Crystal, Symmetry, Case, Theory, Remark, Result, experimental value
Pd2 S1 Se3, P21, -, rev-vdW-DF2, -, lattice constant a 5.897 Å; lattice constant b 5.808 Å; lattice constant c 7.181 Å, -
SnSi2O6, C2/c, "(001) surface, 10.2 Å film", DFT-PBE, -, electron affinity 5.85 eV, -
Ag3 In1, -, "thin (111)-oriented layer, ca. 10 Å thick, outermost indium exchanged for gold", DFT-PBE, doubtful, density of states within about 0.2 eV of the Fermi level 0.404 states/eV per atom, -
C2/c clinoferrosilite (ferrous metasilicate), -, "(001) surface, 7.5 Å thick", DFT-PBE, -, ionization energy 4.77 eV, -
tetradymite-type Bi2Se2Te, -, "nanosheet, number of layers: 2", rev-vdW-DF2, -, calculated smallest direct gap 0.633 eV, "bulk Bi2Se2Te (alloy, R-3m): band gap = 0.25 eV (ARPES at 10-80 K)"
Cr1 Ge1 Mo1 Si1, P21, "(001) surface, 9.7 Å thick", DFT-PBE, -, density of states within about 0.2 eV of the Fermi level 0.684 states/eV per atom; spin polarisation near the Fermi level 16.15 %; largest spin moment on one atom 1.845 μB, -
As2 Cu2 Sr1, I4/mmm, "(101) surface, 11.6 Å thick", DFT-r2SCAN, doubtful: it includes the strain energy of another functional's geometry, surface energy 0.65 J/m², -
Ge2 Sb1 Sc1 Se5, -, "Sn on the Sb site in a sheet, substituted fraction x = 1/4", BLYP, doubtful: it includes the strain energy of another functional's geometry, substitution energy -0.20 eV, -
Be4 Se3 Te1, P-43m, -, DFT-PBEsol, -, volume 18.2 Å³ per atom, -
Mo2 Nb1 Se8 W1, Pmm2, "As on the Se site (site 1 of 4), substituted fraction x = 1/16", PET-MAD-S 1.6 (machine-learned potential), doubtful: it includes the strain energy of another functional's geometry, substitution energy 1.48 eV, -
Bi2 S1 Te2, R3m, "nanosheet, number of layers: 2", PBE+D3(BJ), doubtful, electron affinity 4.11 eV, -
Co3 Ge2, P-6m2, "(11-20) surface, 7.9 Å thick", r2SCAN+rVV10, doubtful, work function 4.81 eV, -
Pb6 S5 Se1, P-3m1, "(10-10) surface, 11.1 Å thick", DFT-PBEsol, -, ionization energy 4.93 eV, -
Hf1 S1 Se1, P3m1, "neutral interstitial S, 27-atom host supercell, chemical potentials taken from the elemental phases", PBE+D3(BJ), -, formation energy 1.51 eV, -
As2 Mo2 O1, R-3m, "(0001) surface, 12.6 Å thick", DFT-PBEsol, -, surface energy 0.75 J/m², -
Hf2 Re3 V1, P63/mmc, -, DFT-PBE, -, lattice constant a 5.289 Å; lattice constant c 8.450 Å; density 15.68 g/cm³; mean distance to the nearest neighbour 2.750 Å; mean distance from Hf to its 16 nearest neighbours 3.111 Å, -
BaSrTi2O6, Cm, -, revPBE, doubtful: it includes the strain energy of another functional's geometry, formation energy -2.89 eV per atom, -
Co1 Ni1 Si4, R-3m, "Pt on the Co site, substituted fraction x = 1/4", DFT-PBE, doubtful: it includes the strain energy of another functional's geometry, substitution energy 0.61 eV, -
PtPdSi2, P4mm, -, DFT-r2SCAN, -, density of states within about 0.4 eV of the Fermi level 0.206 states/eV per atom, -
Li2 Nb1 O6 Ta1, R3, -, DFT-HSE06, -, calculated band gap 5.00 eV, -
Cu3 Sn1, P63/mmc, "(0001) surface, 4.3 Å thick", DFT (LDA), -, density of states within about 0.2 eV of the Fermi level 0.503 states/eV per atom, -
wolframite-type indium vanadate, -, "neutral vanadium antisite on the In site, supercell size: 24 atoms", DFT-PBE, doubtful, largest spin moment on one atom 0.750 μB, -
Ca1 F4 Sr1, R-3m, "(11-20) surface, 7.9 Å thick", DFT-PBEsol, -, ionization energy 6.69 eV, -
gallium tantalate (GaTaO4), Cmc21, -, SevenNet-0 (machine-learned potential), -, elastic Debye temperature 374.9 K, -
As5 Ga4 In1, R3m, -, PET-OMat-S (machine-learned potential), -, lowest optical phonon at the zone centre (negative if imaginary) 35.24 cm⁻¹, -
2H-silicon carbide, -, "(10-10) surface, H-capped slab of thickness 8.0 Å", DFT (LDA), -, electron affinity 2.03 eV, -
B1 Be2 F2 K1 O3, R32, "Cl on the F site, substituted fraction x = 1/8", r2SCAN+rVV10, -, calculated widest gap near the Fermi level 6.266 eV; calculated gap between filled and empty levels 6.266 eV, "undoped B1 Be2 F2 K1 O3 (R32): optical gap = 9.7 eV (7 K, lowest)"
Pd1 Sn4, Ccce, "(110) surface, 8.6 Å thick", DFT-PBE, -, work function 4.18 eV, -
Na2 Se3 Zr1, P-1, -, DFT-PBEsol, -, formation energy -1.24 eV per atom, -
rhombohedral antimony selenide, R-3m, "nanosheet, number of layers: 2", r2SCAN+D4, -, ionization energy 5.34 eV, "Sb2Se3 (orthorhombic, Pbnm setting, Pnma): ionisation energy = 5.13 eV ((100) face, XPS valence band edge and secondary electron cut-off)"
Hf1 Ta1 Te4, P2/m, "nanosheet, number of layers: 2", DFT (LDA), -, density of states within about 0.2 eV of the Fermi level 0.537 states/eV per atom, -
Ca1 S3 Se1 Sn3, P4/mmm, -, DFT-PBEsol, -, formation energy -0.88 eV per atom, -